crystal & symmetry & expt. & theory & remark & result \\
\hline
LiEuF3 & P63/m & - & DFT-HSE06 & - & computed minimum vertical gap between the valence and conduction bands 4.14 eV; mass density 6.11 g/cm3 \\
Cs2AgYCl6 & Fm-3m & - & DFT-HSE06 & - & computed minimum vertical gap between the valence and conduction bands 5.80 eV \\
NaCa2IO6 & P21/c & - & DFT-r2SCAN & - & computed minimum vertical gap between the valence and conduction bands 3.94 eV \\
K$_{2}$Ni(PO$_{4}$)(OH) & P2$_{1}$/m & - & DFT-r2SCAN & - & computed minimum vertical gap between the valence and conduction bands 2.77 eV \\
Zn$_3$Na$_2$CsSb$_3$ & P-6m2, #187 & - & HSEsol & - & computed minimum vertical gap between the valence and conduction bands 1.10 eV; mass density 4.62 g/cm3 \\
BiLuSe$_3$ & Fddd, #70 & - & DFT-HSE06 & - & computed minimum vertical gap between the valence and conduction bands 1.79 eV \\
BaAg$_2$GeSe$_4$ & I222, #23 & band gap 1.57 eV (orthorhombic), density 5.821 g/cm³ (orthorhombic, X-ray density) & DFT-HSE06 & - & computed minimum vertical gap between the valence and conduction bands 1.18 eV; mass density 5.63 g/cm3 \\
Na4LiTlSe4 & I222 & - & DFT-HSE06 & - & computed minimum vertical gap between the valence and conduction bands 1.91 eV; mass density 3.99 g/cm3; signed distance to the hull of all other phases (positive above) 8 meV/atom \\
ordered Mg$_{0.5}$Cd$_{0.5}$SiP$_2$ & Pc, #7 & - & DFT-HSE06 & - & computed minimum vertical gap between the valence and conduction bands 2.49 eV \\
chalcopyrite CuGaTe2 & I-42d & band gap 1.23 eV (chalcopyrite) & DFT-HSE06 & - & computed minimum vertical gap between the valence and conduction bands 1.32 eV \\
ordered Ge$_{0.5}$Si$_{0.5}$C & I-42d, #122 & - & DFT-HSE06 & - & computed minimum vertical gap between the valence and conduction bands 2.35 eV \\
BiLi$_3$F$_6$ & Pmn2$_1$, #31 & - & DFT-HSE06 & - & computed minimum vertical gap between the valence and conduction bands 6.84 eV \\
BaNaP & P6$_3$/mmc, #194 & - & HSEsol & - & computed minimum vertical gap between the valence and conduction bands 1.42 eV; mass density 3.84 g/cm3 \\
KSiBO$_4$ & P31c, #159 & - & DFT-HSE06 & - & computed minimum vertical gap between the valence and conduction bands 7.31 eV \\
RhCsO$_2$ & P6$_3$/mmc, #194 & - & DFT-HSE06 & - & computed minimum vertical gap between the valence and conduction bands 3.27 eV \\
ilmenite-type calcium metaplumbate & - & - & DFT-HSE06 & - & computed minimum vertical gap between the valence and conduction bands 3.06 eV; computed band-gap energy (incl. SOC) 2.84 eV \\
vacancy-ordered double perovskite cesium hexabromotellurate & - & - & DFT-HSE06 & - & computed minimum vertical gap between the valence and conduction bands 2.81 eV \\
Ga$_2$PdS$_4$ & P4$_2$/mnm, #136 & - & DFT-HSE06 & - & computed minimum vertical gap between the valence and conduction bands 2.69 eV \\
K2MgCdAs2 & Ibam & - & HSEsol & - & computed minimum vertical gap between the valence and conduction bands 1.35 eV; mass density 3.82 g/cm3; signed distance to the hull of all other phases (positive above) -4 meV/atom \\
CaCoO2 & Fd-3m & - & DFT-r2SCAN & - & computed minimum vertical gap between the valence and conduction bands 0.63 eV \\
sodium tin trifluoride & P6$_3$mc, #186 & - & HSE06+D3 & - & computed minimum vertical gap between the valence and conduction bands 5.53 eV; mass density 3.79 g/cm3; signed distance to the hull of all other phases (positive above) 42 meV/atom \\
TiZr$_2$NaF$_{11}$ & C2/m, #12 & - & DFT-r2SCAN & - & computed minimum vertical gap between the valence and conduction bands 0.58 eV \\
SnCdTl$_2$Se$_4$ & I-42m, #121 & band gap 1.39 eV (optical) & DFT-HSE06 & - & computed minimum vertical gap between the valence and conduction bands 1.11 eV \\
ErBrCl2 & C2 & - & vdW-DF3-opt2 & 4f levels left out & computed minimum vertical gap between the valence and conduction bands 3.63 eV \\